At the SevenNet-0 (machine-learned potential) level, Cu2Sb-type AlGeMn shows a formation energy of -0.24 eV per atom.
According to SevenNet-l3i5 (machine-learned potential), Hf$_{3}$S$_{5}$Se$_{3}$W in Pm, #6 (remark: doubtful: it includes the strain energy of another functional's geometry) has a formation energy of -1.11 eV per atom.
At the PBEsol level, Hf$_{3}$N$_{8}$Si$_{3}$ in C2, #5 shows a formation energy of -1.35 eV per atom.
At the r2SCAN level, Pb$_{4}$SnTe$_{5}$ in R$\bar{3}$m, #166 shows a formation energy of -0.46 eV per atom.
At the SevenNet-l3i5 (machine-learned potential) level, TiTaAlC in P-3m1 shows a formation energy of -0.68 eV per atom.
According to LDA, Cl$_{4}$Zr in P2/c, #13 has a formation energy of -2.17 eV per atom. In experiments on it, the formation enthalpy is -982.6 kJ/mol (298 K).
At the SCAN level, hexagonal GeO$_{2}$ (remark: doubtful: it includes the strain energy of another functional's geometry) shows a formation energy of -1.78 eV per atom. As measured, GeO2 (P3221) has a formation enthalpy of -551 kJ/mol (hexagonal, 298 K).
At the SevenNet-0 (machine-learned potential) level, ordered Hf$_{0.2}$Ti$_{0.8}$N in Immm, #71 shows a formation energy of -1.79 eV per atom.
At the PBE+D3(BJ) level, TiSn2S6 in C2/m shows a formation energy of -0.76 eV per atom.
At the rSCAN level, MgO$_{3}$Ti in C2/m, #12 (remark: doubtful: it includes the strain energy of another functional's geometry) shows a formation energy of -3.23 eV per atom. Experimentally, MgO3Ti (R-3) has a formation enthalpy of -1570 kJ/mol (298 K, Kubaschewski's thermochemical tables).
At the PBE level, a nanosheet of HfNbS$_{6}$Zr in Cm, #8 (layer number N = 1) (remark: doubtful: it includes the strain energy of another functional's geometry) shows a formation energy of -1.35 eV per atom.
According to r2SCAN, Co$_{2}$NiRuSi$_{8}$ in Cmmm, #65 has a formation energy of -0.38 eV per atom.
According to PBEsol, La$_{2}$Se$_{3}$Y in Immm, #71 has a formation energy of -1.96 eV per atom.
According to MACE-MPA-0 (machine-learned potential), AlCd$_{3}$GaO$_{8}$Sn in Cm, #8 has a formation energy of -1.77 eV per atom.
According to PBE, BaO$_{6}$SnSrTi in Pmm2, #25 has a formation energy of -2.65 eV per atom.
According to PET-OMAD-S (machine-learned potential), AlAsIn$_{2}$Sb$_{2}$ in P3m1, #156 has a formation energy of -0.12 eV per atom.
At the PBE level, Ba$_{3}$O$_{5}$Si in I4/mcm, #140 (remark: doubtful: it includes the strain energy of another functional's geometry) shows a formation energy of -2.86 eV per atom.
At the PBEsol level, CoLa$_{2}$Ni$_{7}$Zn$_{2}$ in P$\bar{6}$m2, #187 shows a formation energy of -0.26 eV per atom.
At the PBEsol level, C$_{2}$SiTi in P3m1, #156 shows a formation energy of -0.11 eV per atom.
According to r2SCAN, Rb2PtC2 in P-3m1 has a formation energy of -0.21 eV per atom.
At the PET-OMat-S+D3(BJ) (machine-learned potential) level, ordered As$_{2}$S$_{1.5}$Se$_{1.5}$ in Cm, #8 shows a formation energy of -0.16 eV per atom.
According to r2SCAN, CuInO$_{4}$Sn in Imma, #74 has a formation energy of -1.37 eV per atom.
According to vdW-DF-cx, ordered Hf$_{0.5}$Ti$_{0.5}$H in Pm, #6 has a formation energy of -0.44 eV per atom.
At the r2SCAN level, AlTh$_{2}$ in I4/mcm, #140 shows a formation energy of -0.27 eV per atom.